ThCr2Si2-type NdCo2Si2: calculated and measured properties

Volume. Measurements give 15.54 Å³/atom (diffraction). Calculations give 15.3 Å³/atom with r²SCAN.